Ra-Th-Bi compound RaThBi2 in #166 by r2SCAN+rVV10 → volume 40.7 Å^3/atom
Ca-Cu-In compound CaCuIn4 in #63 by r2SCAN → volume 23.1 Å^3/atom
Zr-Fe-Rh-Al compound ZrFeRhAl in #216 by r2SCAN → volume 14.7 Å^3/atom
Ni-Cu-In compound NiCu5In2 in #123 by r2SCAN → volume 13.6 Å^3/atom
radium nickel oxide (RaNiO2) in #63 by r2SCAN+U → volume 16.7 Å^3/atom
thallium neptunium vanadium chloride (TlNpVCl6) in #163 by r2SCAN+U → volume 31.5 Å^3/atom
Sr-Pd-Sn compound Sr2Pd5Sn4 in #69 by r2SCAN → volume 23.2 Å^3/atom
Au-In-Al compound Au2InAl2 in #194 by r2SCAN → volume 19.8 Å^3/atom
indium titanium tantalum sulfide (In2TiTa2S6) in #12 by r2SCAN → volume 22.4 Å^3/atom
Gd-Co-Sn compound Gd2CoSn4 in #38 by r2SCAN → volume 24.1 Å^3/atom
Ba-Ag-In-Al compound Ba2Ag3InAl4 in #115 by r2SCAN → volume 24.3 Å^3/atom
lithium platinum hydride (Li2PtH4) in #139 by r2SCAN → volume 9.4 Å^3/atom
Rb4CuSb2Cl12 in #12 by r2SCAN+rVV10 → volume 28.0 Å^3/atom
Ac2ZnTiO6 in P4mm by r2SCAN → volume 12.8 Å^3/atom
nickel titanium molybdenum oxide (NiTiMoO6) in #102 by r2SCAN+U → volume 10.6 Å^3/atom
weberite-type Ag2MgCrF7 by r2SCAN+U → volume 13.0 Å^3/atom
MgPt2P in Pnma by r2SCAN → volume 15.7 Å^3/atom
ScTiSn in P4/nmm by r2SCAN → volume 21.6 Å^3/atom
Y-Cu-Ga compound YCu2Ga3 in #191 by r2SCAN → volume 16.1 Å^3/atom
barium indium germanide (BaIn3Ge2) in #12 by r2SCAN → volume 27.5 Å^3/atom
CaMnInBr5 in C2/c by r2SCAN+U+rVV10 → volume 33.6 Å^3/atom
Cs2TiI4F2 in #12 by r2SCAN+rVV10 → volume 35.6 Å^3/atom
barium rhenium oxide (Ba4Re6O19) in #197 by r2SCAN → volume 14.3 Å^3/atom
copper zinc tungsten oxide (Cu3ZnW4O16) in #1 by r2SCAN+U → volume 11.1 Å^3/atom
Hf-Cr-In compound Hf4Cr2In5 in #10 by r2SCAN → volume 20.9 Å^3/atom
cerium plutonium nitride (Ce3PuN6) in #2 by r2SCAN → volume 16.0 Å^3/atom
BaMgHF3 in #63 by r2SCAN → volume 14.1 Å^3/atom
lanthanum magnesium aluminum oxide (La8MgAl7O24) in #221 by r2SCAN → volume 11.0 Å^3/atom
HgInVCl6 in C2 by r2SCAN+U+rVV10 → volume 31.7 Å^3/atom
hexagonal Tb2O3 by r2SCAN → volume 13.7 Å^3/atom [expt.: Tb2O3 (C2/m): volume 14.19 Å³/atom (diffraction)]
rubidium sodium rhodium fluoride (Rb3Na2RhF9) in #164 by r2SCAN → volume 16.1 Å^3/atom
La-Sc-Zr compound LaSc2Zr in #47 by r2SCAN → volume 27.0 Å^3/atom